Calculated properties

In experiments on Gd2CuO4 (I4/mmm), the electronic permittivity is 5.9 (single crystal, in the basal plane, 300 K, infrared reflectance). Calculations on Gd2CuO4 (gadolinium copper oxide) (space group I4/mmm, no. 139) (on the r2SCAN structure) with PBEsol+U (remark: on the structure from r²SCAN) yield an electronic permittivity of 6.91.

Experiment gives PbSe (Fm-3m) an electronic permittivity of 24 (cubic). Calculations on B1 PbSe (on the r2SCAN+rVV10 structure) with HSE06 (remark: on the structure from r²SCAN+rVV10) yield an electronic permittivity of 16.6.

Experiment gives CoF3Rb (Pm-3m) an electronic permittivity of 2.18 (infrared reflectivity fit). Calculations on cubic perovskite CoF3Rb with BLYP yield an electronic permittivity of 3.04.

Calculations on scheelite-type INaO4 with r²SCANh yield an electronic permittivity of 2.85.

Calculations on CaNb2O6 (space group Pbcn) with PBE+D3 yield an electronic permittivity of 4.69.

Calculations on Eu2W3O12 (europium tungsten oxide) (space group C2/c, no. 15) with B3LYP yield an electronic permittivity of 3.71.

With RPBE, we obtain for Ba2TiGe2O8 (space group Cmm2) an electronic permittivity of 3.38.

Measurements on CuGaS2 (I-42d) find an electronic permittivity of 6.15 (chalcopyrite). Calculations on chalcopyrite CuGaS2 (space group I-42d) with r²SCAN+D3 yield an electronic permittivity of 7.39.

With revPBE+D3, we obtain for Be2SiO4 (space group R-3) an electronic permittivity of 2.86.

Experiment gives PbS (Fm-3m) an electronic permittivity of 18.4 (rock-salt). Calculations on galena (PbS) (on the r2SCAN+rVV10 structure) with HSE06 (remark: on the structure from r²SCAN+rVV10) yield an electronic permittivity of 13.4.

Calculations on La2MgTiO6 (space group P21/c) with PBE0 yield an electronic permittivity of 4.45.

Experimentally, EuWO4 (I41/a) has an electronic permittivity of 3.24 (scheelite type). Calculations on EuWO4 (europium tungsten oxide) (space group I41/a, no. 88) with HSE06+D3 (remark: D3 may have made this false) yield an electronic permittivity of 3.92.

Experiment gives Bi2O2Se (I4/mmm) an electronic permittivity of 13.3 (single crystal, in the basal plane, infrared reflectivity fit). With PBE0, we obtain for Bi2O2Se (space group I4/mmm, no. 139) an electronic permittivity of 10.1.

Experiment gives AlN (P63mc) an electronic permittivity of 4.6. With r²SCAN0, we obtain for w-AlN an electronic permittivity of 3.96.

In the lab, TbFeO3 (Pnma) shows an electronic permittivity of 4.81 (orthorhombic perovskite, single crystal, along c, 300 K, infrared reflectivity fit). Calculations on TbFeO3 (space group Pnma) with PBE yield an electronic permittivity of 11.4.

Calculations on beta-Bi2Mo2O9 with HSE06 yield an electronic permittivity of 4.48.